First-principles data

Calculations on Ga5Al3Te3Se5 [P3m1] (at 0.5 GPa) with r2SCAN+D3(BJ) yield a volume of 26.4 Å³ per atom.
Calculations on Mn₂SeTe [P3m1] with r2SCAN+rVV10 (remark: not the ground state) yield a net magnetic moment of 2.50 μB per atom.
Calculations on CaCuZn₂Se₄ [I-42m] (-1.2% axial strain in the [110] direction) with r2SCAN yield a lattice constant a of 5.743 Å, a lattice constant c of 12.07 Å, a density of 4.591 g/cm³, a mean distance to the nearest neighbour of 2.477 Å, a shortest distance from Cu to its first shell of neighbours of 2.414 Å and a longest distance from Cu to its first shell of neighbours of 2.421 Å.
Calculations on HfNb2Sn [P21/m] with PBEsol+DMFT yield a largest lasting moment of a d shell in the paramagnet of 0.129 μB, a largest instantaneous moment of a d shell of 1.737 μB and a mass enhancement of the quasiparticles of 1.076.
With PET-OMat-S (machine-learned potential), we obtain for CrTa4NbB6 [P2/m] a shear modulus (Hill average) of 151.3 GPa, a Young's modulus (Hill average) of 376.7 GPa, a Poisson's ratio (Hill average) of 0.245, a longitudinal speed of sound in a polycrystal of 6.362 km/s, a transverse speed of sound in a polycrystal of 3.697 km/s and an elastic Debye temperature of 538.4 K.
With CAM-B3LYP, we obtain for PbSrInSbO6 [F-43m] (on the lattice of PbSrBiSbO6) a calculated smallest direct gap of 4.823 eV.
With PBEsol, we obtain for CoAl6 [R-3m] a calculated band gap of 0.00 eV.
With PBEsol, we obtain for In4NSb3 [I-42m] a shear modulus (Hill average) of 21.20 GPa, a Young's modulus (Hill average) of 56.41 GPa, an elastic constant C11 of 76.24 GPa, an elastic constant C12 of 45.77 GPa, an elastic constant C13 of 45.84 GPa and an elastic constant C33 of 71.79 GPa.
Calculations on Bi₄Se₇S [Cm] (-2.4% axial strain in the [010] direction) with optB88-vdW (remark: doubtful: the differences between the cells may be largely numerical noise or rounding) yield a hole mass (harmonic mean over directions) of 0.243 m_e.
With HSE06, we obtain for GeHgS₂ [P3m1] a calculated band gap of 0.00 eV.
Calculations on C₂₀H₈N₂S₄ [P2₁/c] (at 0.5 GPa) with HSE06+D3 yield a longest distance from H to its first shell of neighbours of 1.081 Å and a change in volume of -3.908 %.
With TASK, we obtain for C₁₂H₈AgN₅O₃ [C2] a calculated smallest direct gap of 2.320 eV.
With BEEF-vdW, we obtain for InBN₂ [P-6m2] (remark: doubtful: it relaxed to a cell whose proportions differ from the given one's by over 8%) a volume of 17.2 Å³ per atom.
Calculations on IrAuS4 [P2/m] with HSE06 yield a calculated band gap of 1.13 eV.
With PBEsol, we obtain for CsTiI₃ [P6₃/mmc] (biaxially strained by -1% in the (10-10) plane) a density of states within about 0.2 eV of the Fermi level of 0.716 states/eV per atom, a spin polarisation near the Fermi level of 81.51 %, a largest spin moment on one atom of 1.040 μB, an energy relative to the unstrained cell of 0.643 meV/atom and a mean in-plane stress, positive in tension of -0.346 GPa.
Calculations on Fe₄Mn₃Ni [Pmmm] with PBEsol yield a density of 8.657 g/cm³, a mean distance to the nearest neighbour of 2.393 Å, a lattice constant a of 2.767 Å, a lattice constant b of 3.942 Å, a lattice constant c of 7.858 Å and a mean distance from the Mn site to its first shell of neighbours of 2.527 Å.
With MACE-MPA-0 (machine-learned potential), we obtain for Ba₂Al₃GaSe₈ [Pm] a volume of 29.9 Å³ per atom.
Calculations on Ni3Fe [P63/mmc] with HSE06 yield a volume of 11.2 Å³ per atom. In the lab, Ni3Fe (Pm-3m) shows a volume of 11.14 Å³/atom (diffraction).
Calculations on MgCd₂S₂Se [I4mm] with r2SCAN yield a calculated smallest direct gap of 1.836 eV.
With PBEsol, we obtain for Au₂CuIn [I4/mmm] a volume of 16.6 Å³ per atom.
With RPA@r2SCAN, we obtain for In2Al3BN6 [R3] (remark: doubtful: it includes the strain energy of another functional's geometry) a formation energy of -0.88 eV per atom.
Calculations on Fe₂PdCo₆ [C2/m] with HSE06 yield a net magnetic moment of 2.02 μB per atom.
With PBEsol, we obtain for CoNiB₂ [Amm2] a formation energy of -0.38 eV per atom.
Calculations on PtAu₄Ag₄ [I4/mmm] with vdW-DF3-opt2 (remark: doubtful: it includes the strain energy of another functional's geometry) yield a formation energy of -0.04 eV per atom.